Simulation summary

[PET-OMAD-S (machine-learned potential)] O3-CoNaO2, +1% biaxial strain parallel to (0001), zero out-of-plane strain: energy relative to the unstrained cell = 2.389 meV/atom, mean in-plane stress, positive in tension = 4.109 GPa
[AM05] tetragonal H2Ti, external pressure of 9 GPa (remark: doubtful): mean Fermi velocity = 2.810 10⁵ m/s
[PBEsol] ZnSiN2 (R-3m), -1.5% uniaxial strain along [1-100]: bulk modulus = 262 GPa
[r2SCAN] tetragonal ordered Cd0.5Hg0.5S (#115) (remark: doubtful: it includes the strain energy of another functional's geometry): formation energy = -0.5 eV per atom
[PBE] tetragonal CuRh (#123): volume = 13 Å³ per atom
[PET-OMat-S (machine-learned potential)] InAl2Sb2As (I-4m2): formation energy = -0.2 eV per atom
[HSE06@PBE] BaCd2P2 (P-3m1): calculated smallest direct gap = 1.562 eV; vs lab value: band gap = 1.51 eV (extrapolated with Varshni's formula, for 0 K, by photoluminescence)
[PBEsol+D3] Al3PAs2 (I-4m2) (remark: doubtful): electron effective mass = 0.32 electron masses
[PBEsol] trigonal InLu2N3 (#164): electron effective mass = 0.38 electron masses
[PBEsol] B1 FK, external pressure of 9 GPa (remark: without LO-TO splitting): highest zone-center phonon = 269 cm⁻¹; vs lab value: FK (Fm-3m) at ambient pressure: highest zone-centre phonon = 185.8 cm⁻¹
[PBEsol] B1 CdO, external pressure of 6 GPa: shear modulus (Hill average) = 54.14 GPa, Young's modulus (Hill average) = 147.2 GPa, elastic constant C11 = 269.5 GPa, elastic constant C12 = 127.6 GPa, elastic constant C44 = 45.14 GPa, Poisson's ratio (Hill average) = 0.360
[WC+SOC] B2 AuLu: density of states within about 0.2 eV of the Fermi level = 0.483 states/eV per atom, mean Fermi velocity = 6.909 10⁵ m/s